Calculated properties

Task: estimate the r2SCAN result for LaThSi₂ (Cmcm, No. 63).
Answer: formation energy -0.76 eV per atom

Q: What does r2SCAN+rVV10 give for CsZr₂Te₆ (Immm, No. 71)?
A: The net magnetic moment is 0.00 μB per atom.

Task: estimate the HSE06 result for Na2Al2O(BO3)2 (P-3m1).
Answer: calculated least direct gap 5.28 eV, density 2.08 g/cm³ and energy above competing phases 71 meV/atom
When Na2Al2O(BO3)2 (trigonal, P-31c) is measured, the density is 2.532 g/cm³ (powder, calculated from X-ray cell, X-ray Rietveld refinement).

Q: What does r2SCAN give for LuSF (P4/nmm, No. 129)?
A: The density is 8.17 g/cm³, the energy above competing phases is 23 meV/atom and the cohesive energy is 5.94 eV/atom.
As measured, LuSF (hexagonal β, P63/mmc) has a density of 6.73 g/cm³ (X-ray density).

Q: What does r2SCAN+rVV10 give for BaRhH₂ (P3₁21, No. 152)?
A: The spin polarisation of the current, negative for the minority spin is 0.0 %, the root-mean-square Fermi velocity is 4.91 10⁵ m/s, the lowest plasma frequency of any direction is 3.81 eV, the resistivity times mean free path is 16.4 10⁻¹⁶ Ω m², the resistivity times mean free path, along the best axis is 15.5 10⁻¹⁶ Ω m² and the resistivity times mean free path, along the worst axis is 16.8 10⁻¹⁶ Ω m².

Q: What does r2SCAN give for LaAgNb₄O₁₂ (Pm, No. 6)?
A: The formation energy is -2.83 eV per atom.

Task: estimate the r2SCAN+rVV10 result for Li₂HgCl₂ (I4/mmm, No. 139).
Answer: formation energy -1.61 eV per atom

Q: What does r2SCAN give for ZrCoAl (P6̄2m, No. 189)?
A: The spin polarisation of the current, negative for the minority spin is 0.0 %, the lowest plasma frequency of any direction is 2.27 eV, the highest plasma frequency of any direction is 3.35 eV, the resistivity times mean free path is 18.0 10⁻¹⁶ Ω m², the resistivity times mean free path, along the best axis is 11.7 10⁻¹⁶ Ω m² and the resistivity times mean free path, along the worst axis is 24.7 10⁻¹⁶ Ω m².

Q: What does DD-r2SCANH with spin-orbit coupling give for PbSb2O6-type SrSb₂O₆?
A: The calculated band gap is 6.52 eV.
When SrSb2O6 (P-31m) is measured, the band gap is 5.0 eV (powder, optical).

Task: estimate the r2SCAN result for MgAl₃ZrN₅ (R3m, No. 160).
Answer: volume 11.3 Å³ per atom

Task: estimate the the Bethe-Salpeter equation (on r2SCAN's bands) result for Lu₂OBrCl₅ (Cm, No. 8).
Answer: binding energy of the lowest singlet exciton by the Bethe-Salpeter equation 2.226 eV and height of the lowest singlet exciton above the lowest triplet 862.1 meV

Task: estimate the HSE06 result for BaCrS₂ (P4/nmm, No. 129).
Answer: calculated band gap 1.10 eV